First-principles data

PET-OMat-S (machine-learned potential) gives Hg2GeSiAs4 [I-4] an elastic stiffness constant C44 of 34.60 GPa, a Poisson's ratio (Voigt–Reuss–Hill average) of 0.291, a longitudinal wave speed cL in a polycrystal of 3.714 km/s, a vt (polycrystal) of 2.017 km/s and an elastic-constant Debye temperature TD of 226.6 K. r²SCAN gives Ba1 S3 Sr2 [Immm, No. 71] a V/N of 31.2 A^3/atom. PBEsol predicts that Rb3 Sb1 Te3 [R3m, No. 160] has a V/N of 41.3 A^3/atom. r²SCAN+rVV10 gives Ag2CoSnS4 [I-42m] (+1.6% biaxial strain in the (100) plane, other dimensions held) a magnetic moment per atom of 0.00 μB per atom. LDA gives Tl2O6BrCl [R3m] a harmonic mean of the directional hole effective masses of 1.511 m0. PET-MAD-S 1.6 (machine-learned potential) gives Ca1 Li2 Se4 Si1 [I-4, No. 82] a V/N of 26.0 A^3/atom. Experiment gives SbSBr (Pnma) at ambient pressure an optical gap of 2.2 eV (approximate, light absorption). DD-r²SCANH predicts that SbSBr [C2/m] (at 2 GPa) has a calculated Eg^dir of 2.445 eV. r²SCAN+D3(BJ)-ATM gives pyrochlore Sc2Si2O7 (-3% biaxial strain in the (111) plane, other dimensions held) a strain energy Es of 35.57 meV atom⁻¹ and a mean in-plane stress (negative in compression) of -22.59 GPa. GFN1-xTB (tight binding) predicts that SnPb4SeTe4 [C2/m] (+1% uniaxial strain along [001]) has a strain energy Es of 0.422 meV atom⁻¹ and a stress along the uniaxial loading direction (positive for tension) of 0.493 GPa. PBEsol predicts that Ge3 Pt4 Si5 [P-43m, No. 215] has a V/N of 16.7 A^3/atom. r²SCAN+rVV10 predicts that rhombohedral graphite (C) (+2.25% shear strain between [1-100] and [11-20]) has an average nearest-neighbor distance of 1.408 Å, a min. C–1NN distance of 1.408 Å and a maximum distance from C to its first-shell neighbors of 1.427 Å. PBEsol gives Hf1 La1 Na1 O4 [P4/nmm, No. 129] (on the lattice of NaLaTiO4) a calculated Eg^dir of 3.251 eV. LDA predicts that Mg4PdTl [I422] (remark: doubtful: it includes the strain energy of another functional's geometry) has a formation energy per atom of -0.25 eV atom⁻¹. r²SCAN predicts that Ag1 Cu2 Rh1 [Fm-3m, No. 225] has a formation energy per atom of 0.12 eV atom⁻¹. PBEsol predicts that Cd4HgTe5 [R3m] has a Voigt–Reuss–Hill shear modulus of 14.12 GPa, a Hill-averaged Young's modulus of 38.04 GPa, an elastic stiffness constant C11 of 64.39 GPa, an elastic stiffness constant C12 of 32.09 GPa and an elastic stiffness constant C13 of 28.12 GPa. optB88-vdW predicts that Al5 As3 P2 [R3m, No. 160] has a V/N of 22.7 A^3/atom. MACE-MPA-0 (machine-learned potential) gives O8 Si2 Ta1 Y1 [I-4m2, No. 119] a Voigt–Reuss–Hill shear modulus of 85.98 GPa, a Hill-averaged Young's modulus of 224.8 GPa, an elastic stiffness constant C11 of 352.9 GPa, an elastic stiffness constant C12 of 68.91 GPa, an elastic stiffness constant C13 of 122.8 GPa and an elastic stiffness constant C33 of 438.3 GPa. LDA predicts that YIr2Al3 [P6/mmm] has a calculated band-gap energy of 0.00 eV. r²SCAN gives C3 Cr1 Ta1 Ti1 [Imm2, No. 44] a V/N of 10.2 A^3/atom. r²SCAN gives Cd3 In2 S8 Zn2 [F222, No. 22] an average distance between Cd and its 4 nearest neighbours of 2.538 Å. Experimentally, Pt1 Te1 (P63/mmc) has a volume of 19.93 Å³/atom (diffraction). r²SCAN predicts that Pt1 Te1 [P4_2/mmc, No. 131] has a V/N of 26.6 A^3/atom. rMS-RPBEl predicts that Fe2InB2 [Cmmm] (remark: not the ground state) has a V/N of 10.4 A^3/atom. HSE06 predicts that Pd1 Pt1 Ru1 Ta1 [Pmmm, No. 47] has a formation energy per atom of -0.60 eV atom⁻¹. PBEsol predicts that Ag2 Sc1 Ti1 [Pmma, No. 51] has a V/N of 18.0 A^3/atom.